Simulation summary

According to optB88-vdW, monoclinic Ru2PtNi in P2/m (under an applied pressure of 6 GPa) has a theoretical E_gap of 0.00 eV.

At the r2SCAN level, tetragonal BaSrTi2O6 in I4mm (biaxial ε_∥ = +1.2%, (001) plane) shows an average electron effective mass of 0.65 mₑ.

According to PBE0@PBE, 14H-SiC has a theoretical E_gap of 3.36 eV. In the lab, SiC (4H polytype, P63mc) shows a band gap of 3.26 eV.

At the PBEsol level, orthorhombic ordered PtGe0.5Si0.5 in Pmn2_1 (+1.5% strain along [010], no Poisson relaxation) shows a mean nearest-neighbour (NN) spacing of 2.467 Å, a shortest center-to-vertex distance in the Ge coordination polyhedron of 2.508 Å and a distance from germanium to the furthest atom in its first coordination sphere of 2.981 Å.

At the LDA level, trigonal PbGa4Te7 in P-3m1 shows a near-Fermi-level density of states (DOS, window half-width ≈ 0.4 eV) of 0.430 states/eV per atom.

At the revTPSS level, Ge3Si7 in Imm2 (-1.5% biaxial strain in the (001) plane) (remark: doubtful: the gap is so narrow that the bands may be inverted) shows an average electron effective mass of 0.24 mₑ.

According to PBEsol, orthorhombic WTi2VS8 in Cmm2 (biaxial ε_∥ = +1.2%, (001) plane) has a near-Fermi-level density of states (DOS, window half-width ≈ 0.4 eV) of 0.587 states/eV per atom, an energy relative to the unstrained structure of 3.274 meV atom⁻¹ and an average in-plane stress (σ_xx + σ_yy)/2 (tensile > 0) of 2.449 GPa.

At the PBEsol level, monoclinic LiNbO3 in C2/m (+1.6% axial strain in the [010] direction) shows an atomic volume of 12.1 A^3/atom. Experimentally, unstrained LiNbO3 (R3c) has a volume of 10.62 Å³/atom (300 K, diffraction).